Within r2SCAN+rVV10, WNb2S2Se2Te2 (space group P3m1) is found to have a DOS within ~0.4 eV of EF of 0.581 states/eV per atom.

FeCo3Pd (space group P-1) (+1.5% uniaxial strain along [010]) was studied in r2SCAN, where its DOS within ~0.4 eV of EF equals 0.793 states/eV per atom, its DOS spin polarization near EF equals -68.70 % and its highest spin moment of any atom equals 2.973 μ_B.

Within HSEsol, Pd3Fe7 (space group C2/m) (NSP calculation) is found to have a computed energy gap of 0.00 eV.

MnFeZn4 (space group Immm) was studied in PBEsol, where its DOS within ~0.2 eV of EF equals 0.556 states/eV per atom, its DOS spin polarization near EF equals -43.09 %, its shear modulus (VRH average) equals 67.93 GPa, its Hill Young's modulus EH equals 172.5 GPa, its highest spin moment of any atom equals 3.180 μ_B and its isotropic Poisson ratio (VRH) equals 0.270.

Within optB88-vdW, InGaMgO4 (space group R3m) is found to have a cell volume per atom of 12.1 Å³ per atom.

Within PBEsol, YRu2BP (space group Cmcm) is found to have a cell length a of 3.828 Å, a b of 10.94 Å, a lattice constant c of 7.016 Å, a calculated density of 7.525 g/cm^3 and a ⟨dNN⟩ of 2.165 Å.

Within PBEsol, Co (space group Pm-3n) is found to have a cell volume per atom of 10.6 Å³ per atom. Experiment gives Co (Fm-3m) a volume of 11.13 Å³/atom (291 K, diffraction).

Within CHGNet 0.3.0 (machine-learned potential), α-nitrogen (N) (remark: doubtful: it includes the strain energy of another functional's geometry) is found to have a ΔE relative to P63/mmc of 6.35 meV per atom.

Within HSE06, Cu3GaTe4 (space group I-42m) (keeping the Ag3GaTe4 lattice) is found to have a DOS within ~0.2 eV of EF of 0.651 states/eV per atom.

Within HSE06, RbCaH3 (space group Pm-3m) (+0.8% biaxial strain in the (001) plane) is found to have a calculated density of 2.267 g/cm^3, a ⟨dNN⟩ of 2.459 Å, a shortest Rb nearest-neighbour distance of 3.211 Å, a longest Rb bond length in the first coordination shell of 3.229 Å and a relative change in the (001) interplanar spacing of -0.327 %.

Within r2SCAN, PtZr3S6Se2 (space group R-3m) is found to have a calculated density of 4.833 g/cm^3, a ⟨dNN⟩ of 2.515 Å, a cell length a of 7.512 Å, a lattice constant c of 17.27 Å and a ⟨dNN⟩ (Pt site, 6-fold coordination) of 2.440 Å.

Within HSE06+D3, C8H6N2O2S4 (space group P-1) (at 3 GPa) is found to have a longest N bond length in the first coordination shell of 1.440 Å and a volume change of -15.23 %.

Within GW (G₀W₀@r2SCAN), HfPtSSe3 (space group Pm) is found to have a computed energy gap of 1.24 eV.

CaF2 (space group P63/mmc) (at a pressure of 12 GPa) was studied in AM05, where its computed smallest valence-to-conduction band gap at the same k-point equals 6.476 eV. Measurements on CaF2 (fluorite, Fm-3m) at ambient pressure find a smallest direct gap of 11.7 eV (single crystal, Γ15-Γ1 interband transition, above exciton peak, reflection spectra).

MgIn2SnAs4 (space group Fmm2) was studied in PET-MAD-S 1.6 (machine-learned potential), where its cell volume per atom equals 28.1 Å³ per atom.

Within r2SCAN+D3(BJ), Ge2H8N2 (space group P21/c) (at a pressure of 2 GPa) (remark: doubtful: two programs disagree under rVV10) is found to have a mh* (harmonic average over directions) of 2.298 m₀.